formula  symmetry  case  functional  remark  result  experiment
CoNiAgIr  No. 25  -  DFT (r2SCAN)  -  density 12.66 g/cm³; mean distance to the nearest neighbour 2.549 Å; lattice constant a 2.709 Å; lattice constant b 4.216 Å; lattice constant c 4.796 Å; mean distance from the Ir site to its 12 nearest neighbours 2.656 Å  -
In3P2N  Imm2  -  HISS  -  calculated smallest direct gap 0.638 eV  -
K₃RbSnGeAs₄  No. 1  -  DFT-PBEsol  -  volume 32.5 Å³ per atom  -
Pd₈TeS  No. 81  (001) plane strained biaxially by -2.4%, remaining dimensions unchanged  hybrid DFT (HSE06)  -  density of states within about 0.2 eV of the Fermi level 0.324 states/eV per atom; energy relative to the unstrained cell 19.39 meV/atom; mean in-plane stress, positive in tension -8.790 GPa  -
TiNiGe  No. 62  -  TM  -  calculated band gap 0.00 eV  -
Eu2Au4ZnGaIn2  C222  -  SOGGA  -  density of states within about 0.2 eV of the Fermi level 1.389 states/eV per atom; spin polarisation near the Fermi level 67.60 %; largest spin moment on one atom 6.499 μB  -
AgZn₂InO₄  No. 121  [110] axis strained uniaxially by -3%  DFT (LDA)  -  energy relative to the unstrained cell 2.560 meV/atom; uniaxial stress, positive in tension -2.044 GPa  -
Be₄SO₃  No. 38  -  MACE-MPA-0 (machine-learned potential)  -  transverse speed of sound in a polycrystal 5.734 km/s; elastic Debye temperature 915.9 K  -
In₂GaPSb₂  No. 156  -  DFT (r2SCAN)  -  lowest optical phonon at the zone centre (negative if imaginary) 37.43 cm⁻¹; mean lattice thermal conductivity at 300 K 15.81 W/(m K); lattice thermal conductivity across the c axis at 300 K 16.55 W/(m K); lattice thermal conductivity along the c axis at 300 K 14.33 W/(m K); mean lattice thermal conductivity at 300 K with a single isotope of each element 15.97 W/(m K)  -
Hf₂WS₃Te₃  No. 156  -  EV93  -  density of states within about 0.2 eV of the Fermi level 0.293 states/eV per atom  -
Al2B3As3Sb2  Imm2  -  DFT-PBEsol  without LO-TO splitting  highest zone-center phonon 593 cm⁻¹  -
Hf2MnRh  P4/mmm  +1.6% uniaxial strain along [110], other dimensions held  SevenNet-l3i5 (machine-learned potential)  -  lowest optical phonon at the zone centre (negative if imaginary) 27.82 cm⁻¹  -
Ba₂CuAl₇  No. 115  -  HSE03  doubtful  density of states within about 0.2 eV of the Fermi level 0.323 states/eV per atom  -
Sc₃Ru₂Rh  No. 164  -  DFT (r2SCAN)  doubtful: it includes the strain energy of another functional's geometry  energy of mixing from ScRh and ScRu in the Pm-3m structure -27.22 meV/atom  -
barium calcium tungstate (Ba₂CaWO₆)  No. 87  -  DFT (r2SCAN)  -  lattice constant a 5.937 Å; lattice constant c 8.464 Å; density 6.619 g/cm³; mean distance to the nearest neighbour 2.145 Å; mean distance from Ba to its 12 nearest neighbours 2.986 Å  a = 5.937, c = 8.402 Å (diffraction)
BaLaCoO₄  No. 107  -  PBEsol+SOC  -  magnetic moment 0.36 μB per atom  -
Ge2As2Te5  P-3m1  -1.6% biaxial strain in the (10-10) plane  rVV10  -  lowest optical phonon at the zone centre (negative if imaginary) -84.06 cm⁻¹  -
Nb2AlN  P63/mmc  -  DFT (r2SCAN)  -  resistivity from phonons at 300 K (in the basal plane) 31.48 μΩ cm; resistivity from phonons at 300 K (along c) 38.19 μΩ cm; electron-phonon coupling constant λ 0.336; electrons' mean free path at 300 K 7.306 nm  -
Pb₃ZnSTe₂Se  No. 6  [001] axis strained uniaxially by -1.2%  hybrid DFT (HSE06)  -  volume 31.3 Å³ per atom  -
Rb₂Ra₂SO₂  No. 12  -  DFT (LDA)  -  energy of mixing from Rb2Ra2O3 and Rb2Ra2S3 in the C2/m structure -6.577 meV/atom  -
LaAuSe₂  No. 12  -  DD-PBE0  -  calculated band gap 1.88 eV  -
MgVO₃  No. 63  +0.8% (100) biaxial strain  PBEsol+U  -  magnetic moment 0.20 μB per atom  -
HfVSi₂O₇  No. 5  -  DFT (r2SCAN)  -  formation energy -3.07 eV per atom  -
Al₂RuGa₃  No. 166  at the lattice parameters of Mg₂RuGa₃  DFT (r2SCAN)  -  density of states within about 0.2 eV of the Fermi level 0.495 states/eV per atom; Drude plasma energy (mean over directions) 4.922 eV; Drude plasma energy (in the basal plane) 5.407 eV; Drude plasma energy (along c) 3.770 eV; resistivity times mean free path, ρλ (mean over directions) 11.69 10⁻¹⁶ Ω m²; resistivity times mean free path, ρλ (in the basal plane) 9.949 10⁻¹⁶ Ω m²  -
MnCo₂AuN  No. 123  -  optPBE-vdW  without LO-TO splitting  highest zone-center phonon 559 cm⁻¹  -
Y₃C  No. 167  at the lattice parameters of Y₃O  DFT (r2SCAN)  -  mean distance to the nearest neighbour 2.462 Å; mean distance from the C site to its 6 nearest neighbours 2.462 Å  -
Mo₃SiGe₅  No. 5  -  DFT-PBEsol  -  shear modulus (Hill average) 121.0 GPa; Young's modulus (Hill average) 298.2 GPa; highest zone-centre vibration of the computed cell 347.3 cm⁻¹; energy of mixing from MoSi2 and MoGe2 in the P6222 structure 13.73 meV/atom; Poisson's ratio (Hill average) 0.232; longitudinal speed of sound in a polycrystal 6.350 km/s  -
BaMgAl₃  No. 119  -  DFT-PBEsol  -  density of states within about 0.2 eV of the Fermi level 0.358 states/eV per atom; shear modulus (Hill average) 35.72 GPa; Young's modulus (Hill average) 86.06 GPa; elastic constant C11 82.40 GPa; elastic constant C12 27.41 GPa; elastic constant C13 32.50 GPa  -
Ag2TiCrS4  P2/m  on the lattice of Na2TiCrS4  DFT (r2SCAN)  -  lowest optical phonon at the zone centre (negative if imaginary) 13.38 cm⁻¹  -
Pb2CdSnSe4  P2/m  -  DFT (r2SCAN)  -  volume 27.2 Å³ per atom  -
TiCo₂ZnGe₂  No. 164  at the lattice parameters of ScCo₂ZnGe₂  DFT (r2SCAN)  -  phonon-limited resistivity at 300 K 43.7 μΩ cm  -
Li5Pt  P-62m  -  DFT (LDA)  -  density of states within about 0.2 eV of the Fermi level 0.290 states/eV per atom  -